First-principles data

MACE-MPA-0 (machine-learned potential) run on Pd2B (I4/mcm) finished: cell volume per atom = 12.1 Å^3/atom; vs observed: Pd2B (Pnnm): volume 12.47 Å³/atom (diffraction)
PET-MAD-S 1.6 (machine-learned potential) run on TaTi (P4/nmm), 4 + 4 superlattice finished: cell volume per atom = 17.7 Å^3/atom
r2SCAN meta-GGA run on In2AlGaN2As2 (Pm), 1 + 1 superlattice finished: cell volume per atom = 18.9 Å^3/atom
DFT (PBEsol) run on rhombohedral BaTiO3 finished: cell volume per atom = 12.7 Å^3/atom; vs observed: volume 12.85 Å³/atom (diffraction)
SG4 run on ZnHg2SSe2 (Cmc21) finished: cell volume per atom = 25.3 Å^3/atom
PET-OMAD-S (machine-learned potential) run on LaScPd2InGa (P2/c), 2 + 2 superlattice finished: cell volume per atom = 20.6 Å^3/atom
r2SCAN meta-GGA run on VCrW6 (Pmmm), 1 + 1 superlattice finished: cell volume per atom = 15.1 Å^3/atom
optB88-vdW run on Ir4In3Pb3 (P2/m), 1 + 1 superlattice finished: cell volume per atom = 21.9 Å^3/atom
SevenNet-l3i5 (machine-learned potential) run on Cu3FeS4 (P-43m) finished: cell volume per atom = 19.2 Å^3/atom
DFT (PBEsol) run on AlB2 (P6/mmm) finished: cell volume per atom = 8.5 Å^3/atom
HSE06 hybrid DFT run on HfZrNi2Ge4 (P4mm) finished: cell volume per atom = 16.0 Å^3/atom
PET-OMat-S (machine-learned potential) run on V5Pt (Cmmm) finished: cell volume per atom = 13.7 Å^3/atom
r2SCAN meta-GGA run on ordered Rb0.5K0.5O (C2/m), 2 + 2 superlattice finished: cell volume per atom = 20.5 Å^3/atom
DFT (PBEsol) run on Ti2Tc2NiPdAl2 (P-4m2), 1 + 1 superlattice finished: cell volume per atom = 13.7 Å^3/atom
r2SCAN meta-GGA run on YIrAs (I41md) finished: cell volume per atom = 20.1 Å^3/atom
LAK run on ZrTiSiGe (Pmmm), 1 + 1 superlattice finished: cell volume per atom = 17.5 Å^3/atom